Simulation summary

AgCd2AlS4 (space group Pmn2_1) / hybrid DFT (HSE06) / calculated electronic band gap: 2.65 eV
Ca4P6O19 (space group P-1) / hybrid DFT (HSE06) / calculated electronic band gap: 7.44 eV
Bi2(SeO3)2(SeO4) (space group C2/c) / hybrid DFT (HSE06) / calculated electronic band gap: 4.98 eV
LiBeAsO4 (space group R3) / hybrid DFT (HSE06) / calculated electronic band gap: 6.41 eV
YAuS2 (space group R-3m) / hybrid DFT (HSE06) / calculated electronic band gap: 2.87 eV
Li5Fe5Cr2O12 (space group C2) / hybrid DFT (HSE06) / calculated electronic band gap: 0.82 eV
K2Cu(CO3)2 (space group Fdd2) / hybrid DFT (HSE06) / calculated electronic band gap: 3.89 eV
Rb3Mg2H7 (space group I4/mmm) / hybrid DFT (HSE06) / calculated electronic band gap: 4.25 eV
CaB2C6 (space group Amm2) / hybrid DFT (HSE06) / calculated electronic band gap: 0.94 eV
CaNi2Al (space group Pmma) / r2SCAN+rVV10 / calculated electronic band gap: 0.00 eV
Zn3Te2Se (space group Cc) / G0W0 with spin-orbit coupling / calculated electronic band gap: 2.28 eV
copper indium telluride (space group I-42d) / hybrid DFT (HSE06) / calculated electronic band gap: 1.02 eV; vs experiment: band gap 1.0 eV